{"compound": "GeAs₂O₇", "space_group": "R3̄c", "method": "G0W0 with spin-orbit coupling", "calculated band gap [eV]": 6.12}
{"compound": "Al₂Mg₂GeTe₃", "space_group": "P2₁", "method": "hybrid DFT (HSE06)", "calculated band gap [eV]": 1.59}
{"compound": "Pb₂BF₇", "space_group": "P1̄", "method": "r2SCAN+rVV10", "calculated band gap [eV]": 5.19}
{"compound": "CsZr2As2N", "space_group": "I4/mmm", "method": "hybrid DFT (HSE06)", "calculated band gap [eV]": 0.31}
{"compound": "Tl₂TeO₄", "space_group": "P4₂/mbc", "method": "DFT (r2SCAN)", "calculated band gap [eV]": 1.81}
{"compound": "MgB₇", "space_group": "Imma", "method": "hybrid DFT (HSE06)", "calculated band gap [eV]": 2.16, "measured": "band gap 1.9 eV (single crystal, UV-vis spectroscopy)"}
{"compound": "TaBi₃Ba₂O₁₂", "space_group": "P3̄1m", "method": "hybrid DFT (HSE06)", "calculated band gap [eV]": 2.87}
{"compound": "ScLiS₂", "space_group": "R3̄m", "method": "DD-r2SCANH", "calculated band gap [eV]": 2.86}